Computed values

* CeCuZnP2 in P3m1: PBE atomic volume 18.7 Å^3/atom
* ordered Cd0.5Hg0.5Se in P3m1, #156, 1/1 SL: Stillinger-Weber (force field) atomic volume 27.9 Å^3/atom
* WC-type TaN: PBE atomic volume 10.9 Å^3/atom [experiment: volume 10.78 Å³/atom (diffraction)]
* CoNiSi2Ge2 in P4mm, 1 + 1 superlattice: PET-OMat-S (machine-learned potential) atomic volume 14.1 Å^3/atom
* Ni2InSb in Pmn21, #31: PBE atomic volume 17.1 Å^3/atom
* alpha-Ti in P63/mmc: EAM (force field) atomic volume 17.9 Å^3/atom [experiment: volume 17.66 Å³/atom (diffraction)]
* TiCo2Al in P4/mmm: PET-OMat-S (machine-learned potential) atomic volume 12.5 Å^3/atom
* hexagonal-diamond Ge in P63/mmc, #194: PET-OMat-S (machine-learned potential) atomic volume 24.0 Å^3/atom [experiment: Ge (Fd-3m): volume 22.64 Å³/atom (298 K, diffraction)]
* DyPtBi in F-43m, #216: PBE atomic volume 26.0 Å^3/atom
* ordered HgTe0.5Se0.5 in P3m1, #156, 4/4 SL: Stillinger-Weber (force field) atomic volume 30.8 Å^3/atom
* 4H-Ag in P63/mmc: MACE-MPA-0 (machine-learned potential) atomic volume 18.0 Å^3/atom [experiment: volume 18.04 Å³/atom (diffraction)]
* ordered Cd0.5Hg0.5S0.75Se0.25 in Amm2, #38, 1/1 SL: Stillinger-Weber (force field) atomic volume 25.7 Å^3/atom
* HfZrS2TeSe in P3m1, 4 + 4 superlattice: PBE+D3(BJ) atomic volume 24.0 Å^3/atom
* K2La2BiSb in Imm2, 1 + 1 superlattice: MACE-MPA-0 (machine-learned potential) atomic volume 36.3 Å^3/atom
* RbCl in Pm-3m, #221: RPBE atomic volume 35.0 Å^3/atom [experiment: RbCl (Fm-3m): volume 35.63 Å³/atom (diffraction)]
* ordered Zr0.5Ti0.5Si0.5Ge0.5 in Pm, #6: PET-MAD-S 1.6 (machine-learned potential) atomic volume 16.9 Å^3/atom
* In2NAs in P-4m2, #115: PBEsol atomic volume 21.1 Å^3/atom
* LiInAu2B4C4 in P-3m1, 2 + 2 superlattice: rVV10 atomic volume 11.8 Å^3/atom
* ordered InAs0.25P0.25Sb0.5 in Pm, #6, 1/1 SL: AM05 atomic volume 31.3 Å^3/atom
* ScNbSi2 in Pmn21, #31: PBE atomic volume 16.6 Å^3/atom
* Hf2NbNiSi4 in Pm, #6: PBE atomic volume 15.7 Å^3/atom
* Cd2PCl in P3m1, #156: PET-MAD-S 1.6 (machine-learned potential) atomic volume 27.8 Å^3/atom
* ordered Ba0.5Sr0.5PtAs0.5P0.5 in P3m1, #156, 1/1 SL: PBEsol atomic volume 23.5 Å^3/atom
* ordered K0.5Na0.5Ta0.5Nb0.5O3 in R3, #146, 1/1 SL: PBE atomic volume 12.9 Å^3/atom
* La4SbBi3 in Pm-3m, #221: PET-OMAD-S+D3(BJ) (machine-learned potential) atomic volume 33.7 Å^3/atom
* Ag2InSn in P2/c, #13, 2/2 SL: PBEsol atomic volume 20.6 Å^3/atom
* CuPt-ordered InAs0.5Sb0.5: SevenNet-0 (machine-learned potential) atomic volume 33.0 Å^3/atom
* Fe4CoNiPt2 in Pmmm, 2 + 2 superlattice: SevenNet-l3i5 (machine-learned potential) atomic volume 12.7 Å^3/atom
* Pt in P63/mmc, #194: PBE atomic volume 15.7 Å^3/atom [experiment: Pt (Fm-3m): volume 15.09 Å³/atom (diffraction)]
* ordered SrZr0.5Ti0.5O3 in P4/mmm, #123, 1/1 SL: PET-OMAD-S (machine-learned potential) atomic volume 13.0 Å^3/atom
* HfWN2 in P-6m2, #187: PBE atomic volume 11.0 Å^3/atom
* CoCu in P4/nmm, 2 + 2 superlattice: PET-OMat-S (machine-learned potential) atomic volume 11.3 Å^3/atom